Task: estimate the PET-MAD-S 1.6 (machine-learned potential) result for WGeSiO₆ in P2 (biaxially strained by +2% in the (001) plane).
Answer: elastic strain energy 5.693 meV/atom and ⟨σ∥⟩ (tension positive) 2.867 GPa

Q: What does LDA give for a free-standing 2D crystal of ordered W₀.₅Mo₀.₅Te₂ (+1.6% in-plane biaxial strain)?
A: The minimum optical phonon frequency ω_min at the Γ point (imaginary modes negative) is 72.14 cm-1.

Q: What does MACE-MPA-0 (machine-learned potential) give for ordered Pt₂Ge₀.₅Si₀.₅ in P-6m2?
A: The atomic volume is 15.3 Å^3/atom.

Q: What does SevenNet-l3i5 (machine-learned potential) give for Ba₃Ti₂SnO₉ in P4/mmm (biaxially strained by +1.6% in the (100) plane)?
A: The atomic volume is 13.9 Å^3/atom.

Q: What does r2SCAN give for maricite NaMnPO4 in Pnma (-1.5% biaxial strain in the (100) plane) (remark: not the ground state)?
A: The electron band mass is 0.46 m0.

Task: estimate the optB88-vdW result for rock-salt RbBr in Fm-3m.
Answer: atomic volume 40.9 Å^3/atom
Experimentally, it has a volume of 40.65 Å³/atom (diffraction).

Q: What does PBE give for BaTi₂O₅ in C2/m (biaxially strained by -1.5% in the (001) plane)?
A: The lattice parameter a is 16.78 angstrom, the b is 3.847 angstrom, the unit-cell edge length c is 9.868 angstrom, the density is 5.016 g cm⁻³, the average nearest-neighbor distance is 1.977 angstrom and the smallest first-neighbour distance of oxygen is 1.739 angstrom.
Experimentally, unstrained BaTi2O5 (monoclinic, C2) has a density of 5.2 g/cm³ (single crystal).

Q: What does PBE+SOC give for MoSi2-type OsAl₂ (biaxially strained by +1.6% in the (001) plane)?
A: The computed band-gap energy is 0.21 eV.

Task: estimate the rVV10 result for Ge2TeSe in Pmc21 (+2.4% biaxial strain in the (001) plane, other dimensions held).
Answer: minimum optical phonon frequency ω_min at the Γ point (imaginary modes negative) 17.04 cm-1

Q: What does PET-MAD-S 1.6 (machine-learned potential) give for AuCoSn2 in P3m1 (+1% biaxial strain in the (0001) plane)?
A: The atomic volume is 19.7 Å^3/atom.

Q: What does PBEsol give for Na₆SnWO₈ in P2 (biaxially strained by -1.2% in the (001) plane)?
A: The longest O bond length in the first coordination shell is 2.367 angstrom and the ε⊥ (normal to the (001) plane) is 0.426 %.

Task: estimate the r2SCAN result for MoRuN2 in P3m1 (at 5 GPa).
Answer: ΔV/V -1.755 %

Task: estimate the PBE result for a free-standing 2D crystal of BiSbS₃ (in the unit cell of BiSbSe₃).
Answer: average nearest-neighbor distance 2.786 angstrom, thickness t measured between outermost atomic centres 6.330 angstrom and mean first-shell distance at the S site 2.866 angstrom

Q: What does PBEsol give for HfZrCN in R3m?
A: The lattice parameter a is 3.241 angstrom, the unit-cell edge length c is 15.89 angstrom, the density is 10.20 g cm⁻³, the average nearest-neighbor distance is 2.281 angstrom, the smallest first-neighbour distance of hafnium is 2.271 angstrom and the longest Hf bond length in the first coordination shell is 2.281 angstrom.

Q: What does PBE+D3(BJ) give for RbK₅I₆ in C2/m (remark: without LO-TO splitting)?
A: The highest optical phonon frequency at Γ is 134 cm-1.

Q: What does PBE give for Zn2GaAl3O8 in R-3m (remark: doubtful: it includes the strain energy of another functional's geometry)?
A: The heat of formation is -2.36 eV atom⁻¹.

Task: estimate the PBE result for La3AlC in Pm-3m (+1.5% biaxial strain in the (001) plane).
Answer: density 5.261 g cm⁻³, average nearest-neighbor distance 2.826 angstrom, smallest first-neighbour distance of carbon 2.579 angstrom, longest C bond length in the first coordination shell 2.640 angstrom and ε⊥ (normal to the (001) plane) -0.846 %

Task: estimate the LDA result for CdCl2-type NiCl₂ in R-3m (P = 1.5 GPa).
Answer: net spin moment 0.67 μB/atom

Task: estimate the r2SCAN result for TaGeSi in Fdd2.
Answer: atomic volume 15.4 Å^3/atom

Q: What does SevenNet-0 (machine-learned potential) give for RuNi₄Si₁₀ in R-3m?
A: The atomic volume is 13.7 Å^3/atom.

Q: What does PBE give for CdMgTe2 in P3m1?
A: The atomic volume is 35.2 Å^3/atom.

Task: estimate the PBE result for Re3N2S3 in P-62m (remark: doubtful: it includes the strain energy of another functional's geometry).
Answer: heat of formation 0.75 eV atom⁻¹

Task: estimate the PBEsol result for a free-standing 2D crystal of CoPdBr₄.
Answer: density of states within about 0.2 eV of the Fermi energy 1.410 states/eV per atom, electron spin polarization in an energy window around EF -34.08 % and largest single-site spin moment (m_max) 2.346 Bohr magnetons

Task: estimate the PET-MAD-S 1.6 (machine-learned potential) result for AgGaOS in Pmm2 (-2.4% biaxial strain in the (010) plane).
Answer: elastic strain energy 10.70 meV/atom and ⟨σ∥⟩ (tension positive) -4.088 GPa

Q: What does r2SCAN+rVV10 give for Pb₂ZrSnO₆ in P4/mmm?
A: The computed band-gap energy is 2.83 eV.

Task: estimate the rev-vdW-DF2 result for SnPtS₂Se₂ in P3m1.
Answer: lattice parameter a 3.723 angstrom, unit-cell edge length c 11.01 angstrom, density 6.733 g cm⁻³ and average nearest-neighbor distance 2.558 angstrom

Q: What does PBE+U give for Cs₂FeP₂O₇ in Cc?
A: The atomic volume is 20.2 Å^3/atom.

Q: What does PBE give for ordered RuGe₀.₅Si₀.₅ in P2₁ (+1.6% uniaxial deformation along [010]) (remark: doubtful: the gap is so narrow that the bands may be crossed or inverted)?
A: The computed band-gap energy is 0.07 eV.
Experimentally, unstrained RuGe0.5Si0.5 (alloy, P213) has a band gap of 0.2 eV (electrical transport).

Task: estimate the PET-OMAD-S+D3(BJ) (machine-learned potential) result for HgZnSeTe in P3m1.
Answer: shear modulus (VRH average) 11.44 GPa, VRH Young's modulus 31.95 GPa, elastic stiffness constant C11 59.54 GPa, elastic stiffness constant C12 44.89 GPa, elastic stiffness constant C13 41.39 GPa and elastic stiffness constant C33 95.09 GPa

Q: What does HSE06 give for ordered In₀.₅Al₀.₅Sb in P-4m2?
A: The computed Eg (direct) is 1.299 eV.

Task: estimate the rSCAN result for Ba₃IrMn₂O₉ in R3m.
Answer: largest single-site spin moment (m_max) 2.726 Bohr magnetons

Task: estimate the CHGNet 0.3.0 (machine-learned potential) result for MgCd₃Mn₄O₈ in P3m1 (remark: not the ground state).
Answer: bulk modulus B0 74 GPa